GW (G0W0@PBE) run on cubic perovskite CsCaF3 in Pm-3m finished: computed electronic band gap = 10.54 eV
DFT (LDA) run on cubic BaPb₃Se₄ in Pm3̄m finished: computed electronic band gap = 0.35 eV
LAK run on Ti4CN3 in Pm-3m finished: computed electronic band gap = 0.00 eV
GW (G0W0@PBE) run on rock-salt barium telluride, +2% (110) biaxial strain, out-of-plane dimension fixed finished: computed electronic band gap = 2.55 eV
HSE06@PBE run on trigonal CaMg₂Sb₂ in P3̄m1 finished: computed electronic band gap = 1.32 eV
PBE+D3(BJ) run on cubic boron nitride finished: computed electronic band gap = 4.54 eV [experiment: band gap = 6.4 eV (zincblende, 300 K)]
DFT (LDA) run on 2H-silicon carbide in P6₃mc, uniaxially strained by +2.4% along [0001], zero transverse strain finished: computed electronic band gap = 2.07 eV [experiment: unstrained SiC (2H, P63mc): band gap = 3.2 eV]
HSE06@PBE run on Bi2O2Se in I4/mmm, +1.5% biaxial strain in the (001) plane finished: computed electronic band gap = 0.99 eV
HSEsol run on K8SeS3 in Pm-3m finished: computed electronic band gap = 3.23 eV
RPBE run on trigonal ordered Sc₀.₅Ga₀.₅N in P3m1 finished: computed electronic band gap = 2.04 eV
MS2 run on trigonal ordered Si₀.₅Ge₀.₅ in P3̄m1 finished: computed electronic band gap = 0.60 eV [experiment: Si0.5Ge0.5 (alloy, amorphous): optical gap = 1.43 eV (film, hydrogenated a-Si,Ge:H, about 50 at.% Ge, magnetron sputtered, Tauc plot)]
r2SCAN+SOC run on Heusler ZrCu₂Al finished: computed electronic band gap = 0.00 eV
DFT (LDA) run on cubic Sr₄Te₃O in Pm3̄m finished: computed electronic band gap = 1.32 eV
GW (G0W0@PBE) run on B1 barium sulfide finished: computed electronic band gap = 3.41 eV [experiment: optical gap = 3.88 eV (at an unstated temperature)]
rVV10 run on cubic Laves phase SrIr₂, under biaxial strain of +3% in the (001) plane finished: computed electronic band gap = 0.00 eV [experiment: unstrained SrIr2 (Laves, Fd-3m): band gap = 0 eV (a metal, no gap)]
PBE0@PBE run on cubic strontium iodide in Fm3̄m finished: computed electronic band gap = 4.71 eV
DFT (PBEsol) run on tetragonal GaAl₂BN₄ in I4̄2m, under biaxial strain of -0.8% in the (100) plane finished: computed electronic band gap = 2.91 eV
hybrid DFT (HSE06) run on zircon-type yttrium phosphate finished: computed electronic band gap = 7.96 eV [experiment: optical gap = 8.55 eV (powder, 7 K, exciton peak in VUV luminescence excitation spectrum)]
hybrid DFT (HSE06) run on tetragonal ordered Cd₀.₅Hg₀.₅S in P4̄m2 finished: computed electronic band gap = 1.30 eV
DFT (PBEsol) run on AlB2-type MgB2 in P6/mmm, at 20 GPa finished: computed electronic band gap = 0.00 eV [experiment: MgB2 (P6/mmm) at ambient pressure: band gap = 0 eV (a metal, no gap)]
PBE+D3 run on cubic ordered CdS₀.₇₅Se₀.₂₅ in P4̄3m finished: computed electronic band gap = 0.91 eV
DFT (r2SCAN) run on cubic AgZn in Fd3̄m, lattice fixed to that of LiZn finished: computed electronic band gap = 0.00 eV [experiment: unstrained AgZn (phase not stated): band gap = 0 eV (metallic, no gap)]
r2SCAN+rVV10 run on L12 NbIr₃, lattice fixed to that of HfIr₃ finished: computed electronic band gap = 0.00 eV
DFT (PBEsol) run on fluorite-type cobalt disilicide, pressure: 4 GPa finished: computed electronic band gap = 0.00 eV